First-principles data

Hf2O8SiZr (Cmm2), lattice fixed to that of Hf2TiSiO8 by r2SCAN meta-GGA → avg. NN distance rNN 1.883 angstrom, average distance from the Zr site to its 6 nearest neighbors 2.055 angstrom
CoAuCu2In8 (I4/mmm) by GGA-PBEsol → mean atomic volume 20.7 A^3/atom
AlIrLiNb (F-43m) by DFT-LDA → frequency of the lowest Γ-point optical mode (negative values denote imaginary frequencies) 203.1 cm^-1
CaSnO3 (calcium stannate) (I4/mcm), lattice fixed to that of SrSnO3 by HSE06 hybrid DFT → calculated bandgap energy 3.39 eV; vs expt.: unstrained CaSnO3 (orthorhombic perovskite, Pnma): band gap = 4.4 eV
InN2STi4 (P-6m2), -2.4% equibiaxial strain in (11-20) by r2SCAN+SOC → calculated bandgap energy 0.00 eV
Al5AsP2Sb2 (Imm2), external pressure of 1.5 GPa by HSE06 hybrid DFT → lattice parameter a 4.063 angstrom, b-axis lattice constant 4.064 angstrom, length of lattice vector c 28.77 angstrom, density ρ 3.604 g/cm^3, avg. NN distance rNN 2.454 angstrom, shortest Sb–neighbor distance in the first coordination shell 2.596 angstrom
CuO (cupric oxide) (Cmce) by r2SCAN meta-GGA (remark: doubtful) → b-axis lattice constant 5.407 angstrom
AgIr7 (Fm-3m) by HSE06 hybrid DFT → frequency of the lowest Γ-point optical mode (negative values denote imaginary frequencies) 68.85 cm^-1
SrPbO3 (strontium plumbate) (Pm-3m) by HSE06 hybrid DFT → ΔHf -1.59 eV per atom; vs expt.: SrPbO3 (Pnma): formation enthalpy = -949.4 kJ/mol (powder, 298.15 K, isoperibol solution calorimetry in 6M HCl)
CoFeTaTi (F-43m), -2% equibiaxial strain in (001) by GGA-PBEsol → density ρ 10.94 g/cm^3, avg. NN distance rNN 2.569 angstrom, shortest Ti–neighbor distance in the first coordination shell 2.569 angstrom, largest Ti–ligand distance in the first coordination shell 2.569 angstrom, (001) out-of-plane strain 2.248 %
Cu2PbSe3TeZn (Cm) by SevenNet-l3i5 (machine-learned potential) → ΔHf -0.29 eV per atom
Fe4NiPt5 (P4/mmm), external pressure of 1.5 GPa by r2SCAN meta-GGA → net spin moment 1.54 μB/atom
GaLiPdPt (P4mm) by GGA-PBEsol → frequency of the lowest Γ-point optical mode (negative values denote imaginary frequencies) 103.8 cm^-1
CoFe6Ni (P-6m2) by GGA-PBEsol → density of states within about 0.2 eV of the Fermi energy 1.337 states/eV per atom, largest single-site spin moment (m_max) 0.821 μB
CoGaRhTi (F-43m) by r2SCAN meta-GGA (remark: not the ground state) → C12 156.6 GPa, C44 114.2 GPa, largest single-site spin moment (m_max) 1.254 μB, Poisson's ratio (Hill) 0.309, isotropic aggregate VP 5.904 km/s, transverse wave speed cT in a polycrystalline solid 3.103 km/s
CoMnNiPt6 (Fmm2) by GGA-PBEsol → density ρ 17.97 g/cm^3, avg. NN distance rNN 2.596 angstrom, lattice parameter a 3.837 angstrom, b-axis lattice constant 11.25 angstrom, length of lattice vector c 11.50 angstrom, average distance from the Co site to its 12 nearest neighbors 2.642 angstrom
In2Ir2MgNiZr3 (Amm2) by HSE06 hybrid DFT → density of states within about 0.2 eV of the Fermi energy 0.457 states/eV per atom
RhNi2Cu2Al5 (P4mm), -1% biaxial strain in the (001) plane by r2SCAN meta-GGA → (001) out-of-plane strain 1.303 %
Hg7MgS5Se3 (P3m1) by GGA-PBEsol → calculated bandgap energy 0.00 eV
As2O2S3 (C2/c) by DFT-LDA → calculated bandgap energy 0.00 eV
Cu3Se2 (R32) by DFT-LDA → density of states within about 0.2 eV of the Fermi energy 0.867 states/eV per atom
CrTe2 (chromium ditelluride), sheet by PET-OMat-S (machine-learned potential) → frequency of the lowest Γ-point optical mode (negative values denote imaginary frequencies) 97.01 cm^-1
Al8Co (I4/mmm) by HSE12s → calculated bandgap energy 0.00 eV
AsGa2In3P4 (I-4m2), external pressure of 3 GPa by r2SCAN meta-GGA → mean atomic volume 23.0 A^3/atom
Hg2Te5Zn3 (I-4m2), +3% equibiaxial strain in (001) by r2SCAN meta-GGA → lattice parameter a 4.570 angstrom, length of lattice vector c 30.55 angstrom, density ρ 6.431 g/cm^3, avg. NN distance rNN 2.733 angstrom, shortest Te–neighbor distance in the first coordination shell 2.686 angstrom, largest Te–ligand distance in the first coordination shell 2.841 angstrom
Ge3Hf (Cmcm) by GGA-PBEsol → mean atomic volume 17.7 A^3/atom
Sb4TiZr3 (P-6m2), P-6m2 ordering, 50% unlike pairs by r2SCAN meta-GGA → mean atomic volume 24.1 A^3/atom
S5Sn4Te3 (P3m1), uniaxial [1-100] strain of -2% by r2SCAN+D3(BJ) → density of states within about 0.4 eV of the Fermi energy 0.252 states/eV per atom, E_strained − E_unstrained 1.934 meV per atom, axial stress under uniaxial loading (tensile positive) -1.341 GPa
AgNiSn2 (P2_1/m), lattice fixed to that of NiCuSn2 by HSE12s → calculated bandgap energy 0.00 eV
Al3Hf2Ti2 (P6/mmm) by DFT-LDA → density of states within about 0.2 eV of the Fermi energy 0.529 states/eV per atom
AgAlO2 (P63/mmc) by DD-r2SCANH → calculated bandgap energy 3.27 eV; vs expt.: AgAlO2 (Pna21): band gap = 2.95 eV (powder)
C2Ge2Ta3Ti (P3m1) by r2SCAN meta-GGA → density ρ 11.32 g/cm^3, avg. NN distance rNN 2.309 angstrom, lattice parameter a 3.194 angstrom, length of lattice vector c 12.61 angstrom, average distance from the Ta site to its 3 nearest neighbors 2.191 angstrom